Calculated properties

Au2Nb in P6/mmm by DFT-r2SCAN (remark: not checked against measurements; the lattice has imaginary phonons at 295 K in one or more functionals) -> total Fermi surface area, summed over both spins 17.6 Å⁻², average Fermi velocity 7.72 ×10⁵ m/s, Fermi-level DOS per atom 0.274 states/(eV atom)
Si(100)-(2×1), with one H on each dimer atom, SiCl4 adsorbed, 1.18 nm² cell by r²SCAN+rVV10 (remark: not checked against measurements) -> adsorption energy for molecular (undissociated) adsorption, negative if favorable -0.30 eV
orthorhombic RuScSi by DFT-r2SCAN (remark: not checked against measurements) -> specific Sharvin conductance, (111) plane 0.608 ×10¹⁵ S/m², orientation-averaged ballistic conductance per unit area 0.552 ×10¹⁵ S/m²
splitting of a free Hf(O)H2 molecule into neutral Hf(O)H and H fragments by CCSD(T)//ωB97X-D3(BJ) (remark: not checked against measurements) -> bond dissociation energy at 0 K 3.02 eV
aqueous reaction Zn(OH)(H2O)2-OZn(OH)(H2O)2 + HF (Zn-O scission, cluster model of In, Ga, Zn or Sn oxide, e.g. IGZO, ITO), 3 further explicit waters, etchant at 1 mol/L, an alternative to the lowest path found, a path on which the metal first binds the new group by ωB97M-V/SMD//B3LYP-D4 (remark: this method missed its lab check; the metal has fewer neighbors than in many solids, so may react far more easily than its film; the metal may hold too few waters; ωB97M-V's barriers on metals are below measured ones; forms with a further bridge, which can be much lower, were left out) -> ΔG‡(25 °C, largest rise from reactants or any earlier minimum) 39.6 kJ/mol
low quartz (SiO2), C on the Si site adjacent to a native O interstitial (C_Si–O_i), charge 0, C1 symmetry, local vibrational mode: the 5th highest of 5, in a phonon gap by DFT-r2SCAN (remark: its lab check passed, but had no case like this; may lie within the host's longitudinal optical band) -> ω_harm 907 cm^-1, harmonic LVM frequency (defect carbon as ¹³C instead of ¹²C) 905 cm^-1, harmonic LVM frequency with the defect's ¹⁶O replaced by ¹⁸O 903 cm^-1
vacancy–impurity complex Sb_B–V_N in 2D h-BN (free-standing monolayer) by r²SCAN+rVV10 (remark: depends on the cell's size; a lower bound, as the guest's own compounds aren't counted; not checked against measurements) -> E_form (neutral, B-rich, solid Sb reservoir) 6.35 eV, E_form (neutral, N-rich, solid Sb reservoir) 6.35 eV
wurtzite GaN alloyed with Sc at 33.3% of the cation sites, (0001) film at +1% biaxial strain, one quasi-random Ga32Sc16N48 cell, single domain by DFT-r2SCAN (remark: the same calculation in r2SCAN+rVV10 missed its lab check) -> effective d33 of a film clamped by its substrate, along the film normal 9.33 pm/V
clean Si(001)-2×1 with one P atom at the nearest top-layer site of the same type, not bonded to the site, reaction SiH4(g) → SiH3* + H* (dissociative adsorption) at the two atoms of one dimer (bare Si and bare Si), 2.36 nm² cell by r²SCAN+rVV10 -> ZPE correction to the activation barrier, relative to the adsorbed state -0.02 eV, zero-point energy correction to the transition-state energy relative to the separated reactants 0.02 eV, change in the pre-reaction adsorption energy on including ZPE 0.04 eV, ΔZPE of reaction (separated reactants → product) 0.06 eV
H2O on Si-precovered (16.1 nm⁻²), Si-terminated CoSi2(111), 1.12 nm² cell by optB88-vdW//rev-vdW-DF2 (remark: the same calculation in rev-vdW-DF2 missed its lab check on clean surfaces) -> ΔE_ads (negative for stable adsorption) -0.20 eV
reaction Ru(C6H6)(tmm)* → Ru(cyclo[CCHCHCHCHCH])(tmm)* + H* on Ru(0001), tmm: trimethylenemethane by rev-vdW-DF2 (remark: this method puts whole depositions too far uphill) -> energy of reaction with all species adsorbed separately -3.18 eV
a 5-layer stack of GaS in AbbA CaaC AbbA CaaC AbbA stacking, sites lettered from the bottom, anions in capitals by r²SCAN+rVV10 (remark: not checked against measurements) -> Γ-point valence band edge referenced to the upper vacuum level -5.924 eV, fraction of the VBM state localized on layer 1 from the bottom 8 %, fraction of the VBM state localized on layer 2 from the bottom 25 %, fraction of the VBM state localized on layer 3 from the bottom 34 %, fraction of the VBM state localized on layer 4 from the bottom 25 %, fraction of the VBM state localized on layer 5 from the bottom 8 %
HfSiO4 in I4_1/amd, B on the Si site adjacent to the O vacancy (BSi–VO), in its lowest form at each charge by DFT-HSE06 (remark: the supercell may bias an open shell's anisotropy; it may have changed its form; not checked against measurements) -> CTL (+1/0) referenced to the valence band edge, +2% in-plane biaxial strain on (001) 4.975 eV
non-crystalline HfO2 with 6.7 surface OH groups per square nanometer, HfI4 adsorbed on a full inhibitor layer of trimethoxy(propyl)silane (bound by Si(nPr)(OMe)3 + H* → SiC5H13O2* + CH4O; 2.5 per nm²), less one molecule per cell,, 1.19 nm² cell by ωB97M-V//r²SCAN+rVV10 (remark: not checked against measurements; includes a rearrangement of the surface; one patch of a glass that a learned potential made) -> adsorption energy for molecular (undissociated) adsorption, negative if favorable -1.72 eV
NiAl in Pm-3m, Ga on Al's site, rich limits set by the pure elements or spontaneous vacancies, ignoring other compounds by RPBE on r²SCAN geometries (remark: not checked against measurements) -> solution energy of Ga under Ni-rich conditions, relative to bulk Ga -0.67 eV, solution energy of Ga under Al-rich conditions, relative to bulk Ga 0.37 eV
gas-phase reaction Ti(NMe2)(OMe)3 → TiH(OMe)3 + MeN=CH2 by transition-state theory on ωB97M-V//PBE0-D3(BJ) (remark: not checked against measurements) -> log10 of the HPL rate constant k∞ in s⁻¹ at 200 °C -8.2, log10 of the HPL rate constant k∞ in s⁻¹ at 300 °C -4.5, log10 of the HPL rate constant k∞ in s⁻¹ at 400 °C -1.9
dissociative electron ionisation of isolated La(SiH3)Cl2 (products: LaCl2, SiH3⁺, 2 e⁻) by B2GP-PLYP-D3(BJ)//ωB97X-D3(BJ) (remark: not checked against measurements) -> thermodynamic threshold energy at 0 K 10.33 eV
a free-standing (100) film of 6 cation layers cut from monoclinic (P21/c) ZrO2, with 2 × (O replaced by 2 F) on each face per 28 Å² cell by r²SCAN+rVV10 (remark: not checked against measurements) -> deviation of the cation interplanar spacing d_1,2 from its bulk value (planes indexed from the surface, averaged over the two film surfaces) 11.8 %, deviation of the cation interplanar spacing d_2,3 from its bulk value (planes indexed from the surface, averaged over the two film surfaces) -1.3 %, deviation of the cation interplanar spacing d_3,4 from its bulk value (planes indexed from the surface, averaged over the two film surfaces) 2.6 %
Cu2TlTe2 in I4/mmm by DFT-r2SCAN -> lattice parameter along the a axis 4.013 Å, lattice parameter c 15.523 Å; vs experimental value: c = 15.21 Å (single crystal, single-crystal X-ray diffraction)
beta-Si3N4, Sb on the Si site (SbSi), in its lowest form at each charge by DD-r²SCAN (remark: not checked against measurements) -> lowest principal value of the force dipole tensor at defect charge q = -1, Fermi level at the top of the valence band (positive when it dilates the crystal) 6.1 eV, elastic dipole P_mid (intermediate eigenvalue, positive for outward expansion of the crystal), charge -1, EF = VBM 7.2 eV, largest eigenvalue of the defect force-dipole tensor at charge -1, with the Fermi level at the valence band edge (positive when the defect expands the lattice) 30.0 eV
C in Fd-3m, substitutional Mg impurity adjacent to a native C interstitial (Mg_C–C_i), charge -2 by DFT-r2SCAN (remark: such values missed their lab check) -> C 1s EB(defective) − EB(pristine) in the initial-state picture for an atom 0.4 Å from the defect centre -1.26 eV, C 1s EB(defective) − EB(pristine) in the initial-state picture for an atom 1.3 Å from the defect centre -1.82 eV, initial-state C 1s BE shift vs. pristine bulk (one atom at 1.7 Å from the defect center, lower-valued of 2 distinct environments there) -2.87 eV, average initial-state C 1s core-level shift (CLS, binding-energy scale) from pristine bulk for 2 atoms in the shell 1.7 Å from the defect center, higher in value of the shell's 2 environments -0.72 eV, C 1s EB(defective) − EB(pristine) in the initial-state picture for an atom 2.0 Å from the defect centre -6.08 eV, initial-state C 1s BE shift vs. the perfect crystal (avg. of 2 atoms, 2.5 Å from defect center) -1.17 eV
interstitial Mg atom in organosilicate glass (SiCOH) with CH3:Si = 1:1, charge 0, mean over cells' lowest sites by DD-PBE0 on r²SCAN geometries (remark: not checked against measurements; the glass is a bond-switching model) -> solution energy (atomic Mg reference) -0.38 eV
As3≡Ga• dangling bond near the HfO2/GaAs(110) interface, 1.0 Å into the GaAs from interface 1, the upper (110) face of GaAs against HfO2, total charge 0, reaction: Ga• + H2 → Ga-H + H by RPBE + transition-state theory with a kT/h prefactor (remark: one path at one site in one model; the H2 is bound to the site; the released atom ends up bonded, not free; the products have a lower arrangement; not checked against measurements) -> log10 kr (s⁻¹, ZPE-corrected, T = 125 °C) 9.2, log10 kr (s⁻¹, ZPE-corrected, T = 400 °C) 11.0
an adlayer of TiCp on Si-terminated TiSi(210) (axes b < c < a), 1.95 nm² cell by RPBE//rev-vdW-DF2 (remark: not checked against measurements) -> ΔEf per adsorbate at 3.6 nm^-2 vs. Ti(s), CH4(g), H2(g), mean 5.85 eV
vacancy-compensated Co-doped ZrO2 (monoclinic, P21/c) with 9.38% Co on cation sites and 4.69% vacancies on O sites, stress-free, one quasi-random Zr29Co3O61 cell by r²SCAN+rVV10 -> average clamped static dielectric constant 18.8, ε_min^S (static, smallest principal value) 16.5, intermediate principal static dielectric constant at constant strain 19.5, highest principal static relative permittivity at constant strain 20.3
gas-phase protolysis Ir(C2H4)2Cp + HCOOH → Ir(C2H4)2(HCOO) + CpH by ωB97X-D3(BJ) -> ΔS_rxn at 298 K and 1 bar 6.2 J/(mol K), ΔZPE_rxn -4.3 kJ/mol
single gas-phase pair of neutral N and Ta atoms, lowest electronic state found, relative to the separate atoms by scalar-relativistic r²SCAN (remark: not checked against measurements) -> two-body interaction energy at 0.5 Å separation 760.7 eV, two-body interaction energy at 0.6 Å separation 418.6 eV, two-body interaction energy at 0.7 Å separation 234.9 eV
amorphous In-Ga-Zn oxide (In:Ga:Zn = 1:1:4), O atom (neighbours Zn at 1.93 Å (which has 4 O), Zn at 1.96 Å (4 O), Zn at 1.97 Å (4 O), Zn at 2.03 Å (4 O)), defect-free, quenched sample 4, rearranged to a lower form, 1 eV broadening, energy scale calibrated to ZnO's measured peak by r²SCAN with a full core hole (remark: such values missed their lab check; a learned potential made the glass) -> O K-edge absorption onset at a cross section of 0.25 Mb 532.28 eV, center of mass of the O K-edge XAS spectrum between 528 and 548 eV 538.58 eV, position of the 1st of 3 absorption peaks at the O K edge 536.2 eV, absorption peak position E_peak at the O K edge (peak 2 of 3) 539.4 eV, O K-edge XANES peak position (peak 3 of 3) 546.0 eV
InGaZnO4 quenched into the amorphous state at 270 K ps⁻¹, O atom (of a hydroxyl; neighbours Zn at 2.03 Å (which has 4 O), Zn at 2.07 Å (4 O), In at 2.33 Å (6 O); H at 0.965 Å; 0.97 Å from the defect) at interstitial H (charge +1; as a hydroxyl; nearest metals Zn at 2.6 Å, Zn at 2.6 Å, Zn at 2.7 Å, In at 2.9 Å and Ga at 3.1 Å) by DFT-r2SCAN (remark: not checked against measurements; a learned potential made the glass; without the cell's charged background, about 0.2 eV higher per unit of positive charge; with the core hole its sign may differ) -> O 1s XPS binding energy shift (initial-state approximation) referenced to the mean of all O sites in the defect-free film 0.87 eV, initial-state O 1s core-level binding energy shift relative to the same atom in the defect-free structure 0.92 eV
F-terminated β-Ga2O3(010) (11.6 F/nm²), reaction Ga* + F* + SiH4(g) → GaH* + SiH3F(g) at a top Ga atom (originally bonded to 3 F and 2 O), 1.37 nm² cell by HSE06-D3(BJ)//r²SCAN+rVV10 (remark: not checked against measurements; a state may be metastable; the surface is metastable, as it has a lower form) -> ΔE_rxn for the ligand-uptake step -0.51 eV
bare tungsten(110), (cyclopentadienyl)tris(dimethylamido)hafnium adsorbed on a full inhibitor layer of trichloro(propyl)silane (bound by Si(nPr)Cl3 → SiC3H7* + 3 Cl*; 1.3 per nm²), 1.48 nm² cell by optB88-vdW//r²SCAN+rVV10 (remark: not checked against measurements; the inhibitors move aside, over an unknown barrier) -> adsorption energy for molecular (undissociated) adsorption, negative if favorable -1.14 eV
non-crystalline Al2O3 carrying 7.2 OH per nm² of surface, Al atom (bonded to C and 2 Cl, and to O of the surface) of intact adsorbed AlMeCl2, coverage 0.90 per nm² by HSE06 ΔSCF on r²SCAN+rVV10 geometries (remark: not checked against measurements; one small patch, and a learned potential made the glass; the surface is metastable, as it has a lower form) -> core-level Al 2p3/2 binding-energy shift (relative to Al bonded to C and 2 Cl in gaseous AlMeCl2) -2.03 eV